{"compound": "w-AlN", "system": "+1% [0001] uniaxial strain", "method": "DFT (PBEsol)", "volume [Å³ per atom]": 10.5, "experiment": "unstrained AlN (P63mc): volume = 10.43 Å³/atom (diffraction)"}
{"compound": "Bi", "space_group": "Im-3m, cubic", "method": "MS2", "calculated band gap [eV]": 0.00, "experiment": "Bi (phase not stated): band gap = 0.8 eV (monolayer, planar honeycomb bonded to SiC(0001), topologically nontrivial gap)"}
{"compound": "Fe2OF3", "space_group": "Cmcm, orthorhombic", "system": "+0.5% (001) biaxial strain", "method": "DFT (PBE)", "remark": "not the ground state", "longest distance from Fe to its first shell of neighbours [Å]": 2.162, "strain normal to the (001) plane [%]": -0.463}
{"compound": "hcp Cs", "method": "rSCAN", "density of states within about 0.2 eV of the Fermi level [states/eV per atom]": 1.205, "mean Fermi velocity [10⁵ m/s]": 5.655}
{"compound": "tin antimonide SnSb", "space_group": "P4/mmm, tetragonal", "system": "+0.75% [110] uniaxial strain", "method": "DFT (PBE)", "lattice constant a [Å]": 3.088, "lattice constant c [Å]": 6.230, "density [g/cm³]": 6.721, "mean distance to the nearest neighbour [Å]": 3.088, "shortest distance from Sb to its first shell of neighbours [Å]": 3.088, "longest distance from Sb to its first shell of neighbours [Å]": 3.115, "experiment": "unstrained SnSb (phase not stated): density = 6.94 g/cm³"}
{"compound": "tantalum zirconium sulfide TaZrS4", "space_group": "P2/m, monoclinic", "system": "in the unit cell of TaPtS4", "method": "PBE+D3(BJ)", "mean distance to the nearest neighbour [Å]": 2.477, "mean distance from the Zr site to its 6 nearest neighbours [Å]": 2.538}
{"compound": "ordered Cd0.5Hg0.5Te", "space_group": "P3m1, trigonal", "system": "-2% [11-20] uniaxial strain", "method": "DFT (r2SCAN)", "energy relative to the unstrained cell [meV/atom]": 1.822, "uniaxial stress, positive in tension [GPa]": -0.798}
{"compound": "ordered Hf0.5Zr0.5Se2", "space_group": "C2/m, monoclinic", "system": "(100)-plane biaxial strain: +1.5%, cell clamped out of plane", "method": "PBE+D3(BJ)", "lowest optical phonon at the zone centre (negative if imaginary) [cm⁻¹]": 56.14}